PBE run on rock-salt AgBr (Fm-3m) (remark: without LO-TO splitting) finished: highest-frequency Γ mode without LO–TO splitting = 68 cm-1; vs measured: highest zone-centre phonon = 79 cm⁻¹ (290 K, far-infrared reflection)
r2SCAN+U run on o-terbium manganite (remark: 4f moments left out) finished: Mn spin moment = 3.34 Bohr magnetons; vs measured: ordered moment = 3.95 μB (for Mn, the largest moment in an elliptical cycloid, at 12 K, by neutron diffraction, on a powder)
RPBE run on scheelite-type calcium molybdate (I41/a, no. 88) finished: high-frequency dielectric constant = 3.69
HSE06+D3 run on NaYbP2S6 (P-1, no. 2) finished: volume per atom = 20.7 Å^3/atom